We ran r2SCAN+U on Na2WF7 (C2/c) and found that its cell volume per atom is 13 Å^3/atom.
When CaAg2AlF8 (P2/m) is calculated with r2SCAN, the cell volume per atom is 14 Å^3/atom.
We ran r2SCAN on Li4Np3VSe8 (R-3m) and found that its cell volume per atom is 23 Å^3/atom.
We ran r2SCAN on Sr2Cu4InGe3 (P-4m2) and found that its cell volume per atom is 19 Å^3/atom.
When Ti2MnPt9 (P4/mmm) is calculated with r2SCAN, the cell volume per atom is 15 Å^3/atom.
When orthorhombic lutetium manganite is calculated with r2SCAN+U, the cell volume per atom is 11 Å^3/atom. In experiments on LuMnO3 (P63cm), the volume is 11.96 Å³/atom (293 K, diffraction).
We ran r2SCAN on ordered Mg0.5Zn0.5Rh3 (C2/m) and found that its cell volume per atom is 14 Å^3/atom.
We ran r2SCAN+rVV10 on ScSb2S4Br (C2/m) and found that its cell volume per atom is 25 Å^3/atom.
When Zr3CoIn (C2/m) is calculated with r2SCAN, the cell volume per atom is 20 Å^3/atom.
When SmMn4Al8 (I4/mmm) is calculated with r2SCAN, the cell volume per atom is 16 Å^3/atom.
We ran r2SCAN+rVV10 on Mg3SnTe4 (I-42m) and found that its cell volume per atom is 36 Å^3/atom.
When C14H16F3NO2 (P-1) is calculated with r2SCAN+rVV10, the cell volume per atom is 9 Å^3/atom.